{"formula": "rhombohedral MnS", "sg": "R-3m, rhombohedral", "xc": "DFT (PBEsol)", "largest local magnetic moment (spin contribution) [Bohr magnetons]": 3.973, "experiment": "MnS (α, Fm-3m): ordered moment 5 μB (for Mn, 4.2 K)"}
{"formula": "TaTiO4", "sg": "Cmmm", "case": "(010) surface, 3.4 Å film", "xc": "vdW-DF-C09", "largest local magnetic moment (spin contribution) [Bohr magnetons]": 1.012}
{"formula": "cubic EuTe", "sg": "Fm-3m, cubic", "case": "(001) face, 6.4 Å thick", "xc": "DFT-LDA", "largest local magnetic moment (spin contribution) [Bohr magnetons]": 6.819}
{"formula": "trigonal VMoSTe3", "sg": "P3m1, trigonal", "xc": "HSE06 hybrid DFT", "largest local magnetic moment (spin contribution) [Bohr magnetons]": 1.435}
{"formula": "InAlPSb", "sg": "R3m", "case": "neutral In vacancy, 28-atom cell", "xc": "B3LYP", "largest local magnetic moment (spin contribution) [Bohr magnetons]": 0.325}
{"formula": "monoclinic Ag2CeYSe4", "sg": "C2/m, monoclinic", "xc": "PBE0", "largest local magnetic moment (spin contribution) [Bohr magnetons]": 0.992}
{"formula": "cubic CrReO4", "sg": "P-43m, cubic", "xc": "WC", "largest local magnetic moment (spin contribution) [Bohr magnetons]": 3.724, "experiment": "CrReO4 (C2/m): ordered moment 1.91 μB (for Cr, 2 K, neutron powder diffraction)"}
{"formula": "rhombohedral BiFeO3", "xc": "r2SCAN meta-GGA", "largest local magnetic moment (spin contribution) [Bohr magnetons]": 3.747, "experiment": "ordered moment 3.75 μB (R3c, for Fe)"}
{"formula": "rhombohedral CrF3", "sg": "R-3c, rhombohedral", "xc": "r2SCAN meta-GGA", "largest local magnetic moment (spin contribution) [Bohr magnetons]": 2.863, "experiment": "ordered moment 3 μB (rhombohedral VF3 type, for Cr, neutron diffraction)"}
{"formula": "rutile-type VF2", "xc": "DFT (PBE)", "largest local magnetic moment (spin contribution) [Bohr magnetons]": 2.699}
{"formula": "rhombohedral CoNiC2O6", "sg": "R-3, rhombohedral", "xc": "DFT (PBE)", "largest local magnetic moment (spin contribution) [Bohr magnetons]": 2.568}
{"formula": "spinel Ni2GeO4", "xc": "r2SCAN meta-GGA", "largest local magnetic moment (spin contribution) [Bohr magnetons]": 1.653, "experiment": "ordered moment 2.2 μB (spinel, for Ni, neutron diffraction)"}
{"formula": "rhombohedral CuCrS2", "sg": "R3m, rhombohedral", "case": "(11-20) face, 6.9 Å thick", "xc": "r2SCAN meta-GGA", "largest local magnetic moment (spin contribution) [Bohr magnetons]": 2.973}
{"formula": "CaCuF4", "sg": "I4/mcm", "xc": "LDA+U", "largest local magnetic moment (spin contribution) [Bohr magnetons]": 0.753}
{"formula": "trigonal MnAsPO6", "sg": "P312, trigonal", "xc": "DFT (PBEsol)", "largest local magnetic moment (spin contribution) [Bohr magnetons]": 4.206, "MnP2O6–MnAs2O6 mixing energy (P-31m endmembers as reference) [meV/atom]": 15.58}
{"formula": "TiAlGa2O6", "sg": "R3", "xc": "RPBE", "largest local magnetic moment (spin contribution) [Bohr magnetons]": 0.849}